DFT results

Task: estimate the DFT-LDA result for HfTa₂Si₂ (P4/mbm).
Answer: mean density of states in a window of roughly ±0.2 eV centred on EF 0.222 states/eV per atom

Q: What does LDA (VWN) give for PbMgS₂ (Pmmn) (on the lattice of BaMgS2)?
A: The computed band-gap energy is 1.34 eV.

Q: What does DFT (PBEsol) give for Sr₂RuAlO₆ (Fm3̄m) (+2% biaxial strain in the (001) plane, other dimensions held) (remark: not the ground state)?
A: The mean density of states in a window of roughly ±0.2 eV centred on EF is 0.266 states/eV per atom, the spin polarization around the Fermi energy is 14.65 %, the maximum local spin moment is 1.293 Bohr magnetons, the elastic strain energy is 10.53 meV per atom and the mean biaxial stress (tension positive) is 7.385 GPa.

Q: What does DFT-LDA give for CrSiSe3 (R-3)?
A: The total magnetic moment per atom is 0.60 μ_B/atom.

Task: estimate the TM result for Ca₂Cu₃AlGe₄ (P4̄m2).
Answer: mean density of states in a window of roughly ±0.2 eV centred on EF 0.267 states/eV per atom

As measured, C2H4O2SSe (Pc) has a = 5.62, b = 5.429 Å (single crystal, 173 K, single-crystal X-ray diffraction, on the paper's own axes).
Task: estimate the HSE06+D3 result for C₂H₄O₂SSe (Pc).
Answer: lattice parameter a 5.708 Å, cell parameter along the b axis 5.407 Å, c lattice constant 8.852 Å, density 2.371 g/cm3, mean nearest-neighbor separation 1.278 Å and β (conventional cell) 118.7 °

Task: estimate the DFT (PBEsol) result for TaIrCo₄ (F4̄3m).
Answer: lattice parameter a 6.598 Å, density 14.08 g/cm3 and mean nearest-neighbor separation 2.459 Å

Task: estimate the HSE06+D3(BJ) result for C₂₂H₁₄N₂O₂S (C2/c) (+0.8% biaxial strain in the (100) plane).
Answer: computed lowest direct band-gap energy E_dir 2.465 eV

Q: What does r2SCAN meta-GGA give for Al₃In₃P₂N₃Sb (Pmm2) (-0.5% biaxial strain in the (100) plane)?
A: The distance from antimony to the furthest atom in its first coordination sphere is 2.709 Å and the lattice strain perpendicular to the (100) planes is 0.452 %.

As measured, RbYS2 (R-3m) has an optical gap of 4.04 eV (at room temperature, from photoluminescence excitation spectra, on an Eu-doped single crystal).
Task: estimate the HSE06@PBE result for RbYS₂ (R3̄m) (+3.6% shear strain between [11-20] and [0001]).
Answer: computed band-gap energy 3.37 eV

Task: estimate the MACE-MPA-0 (machine-learned potential) result for Hg₄CdSe₂Te₃ (R3m).
Answer: Hill shear modulus 13.85 GPa, E_Hill 36.97 GPa, C11 60.77 GPa, C12 28.29 GPa, C13 22.90 GPa and C33 64.52 GPa

Q: What does r2SCAN+D3(BJ) give for B₄NP₂As (Pmm2)?
A: The lattice parameter a is 3.089 Å, the cell parameter along the b axis is 7.120 Å, the c lattice constant is 5.377 Å, the density is 2.725 g/cm3, the mean nearest-neighbor separation is 1.713 Å and the shortest P–X distance (X in the first shell) is 1.740 Å.